DFT results

VCr [Fd3̄m] / OFR2 / formation energy -0.03 eV/atom
ordered Sr₀.₄Ca₀.₆Si [Cmcm] / r²SCAN / calculated density 2.86 g/cm³ / formation energy ΔE_cp relative to the most competing phases 11 meV atom⁻¹ / crystal binding energy relative to isolated atoms 3.89 eV/atom / DOS(E_F) 0.32 per eV per atom
In₃Se₂S₂ [C2/m] / phonons alone in r²SCAN, at 300 K / conduction-electron mean free path at 300 K calculated with r2SCAN plus any correction for spin-orbit interaction 4.4 nm / phonon-limited electrical resistivity at 300 K 82.91 μΩ cm
CuNi₂O₃ [C2/m] / r²SCAN+U+rVV10 / shear modulus 83 GPa / E-modulus 218 GPa
CaCu₂O₃ [Pmmn] / r²SCAN+U+rVV10 / calculated band gap E_g 1.84 eV
Ti₃Cu(310) surface [Pm3̄n] / GGA-PBEsol / E_surf 2.33 J/m^2
HgSi₂O₅ [Pbcn] / r²SCAN0 / formation energy -2.38 eV/atom
half-Heusler TiCoSb / r²SCAN / r2SCAN phonon thermal conductivity in the a direction at 300 K from Boltzmann transport theory 24.97 W/m·K / κ_ph(300 K) parallel to b from the Peierls–Boltzmann equation at the r²SCAN level 24.97 W/m·K / κ_L along c at 300 K (r2SCAN-BTE) 24.97 W/m·K / r2SCAN BTE mean free path Λ_50 at 50% thermal conductivity accumulation at 300 K 88.6 nm / isotopically pure average lattice thermal conductivity at 300 K (r2SCAN, BTE) 25.54 W/m·K / four-phonon contribution to the total scattering rate of heat-carrying phonons at 300 K (BTE, r2SCAN) 3.1 %; vs experimental value: thermal conductivity 25 W/(m K) (300 K), thermal conductivity 25 W/(m K) (half-Heusler, 323 K, undoped)